First-principles data

trigonal Hf₂ZrS₆ [No. 164] | PBE+D3(BJ) | average volume per atom: 21.6 Å³ per atom
tetragonal In₂NAs [No. 115] | PW91 | average volume per atom: 22.0 Å³ per atom
cubic FeSi [No. 225] | GGA-PBE (remark: not the ground state) | average volume per atom: 13.1 Å³ per atom
antiperovskite Ca₃SbN | GGA-PBEsol | average volume per atom: 22.1 Å³ per atom [measured: volume 22.87 Å³/atom (diffraction)]
rhombohedral GeS [No. 160] | MACE-MPA-0 (machine-learned potential) | average volume per atom: 21.0 Å³ per atom [measured: GeS (Pnma): volume 20.54 Å³/atom (diffraction)]
orthorhombic WMo [No. 65], (010) in-plane biaxial strain of +0.75% | PET-OMAD-S (machine-learned potential) | average volume per atom: 15.6 Å³ per atom
VNbS4 [Pmma] | GGA-PBE | average volume per atom: 27.9 Å³ per atom
defect chalcopyrite ZnGa2S4 [I-4] | GGA-PBE | average volume per atom: 21.8 Å³ per atom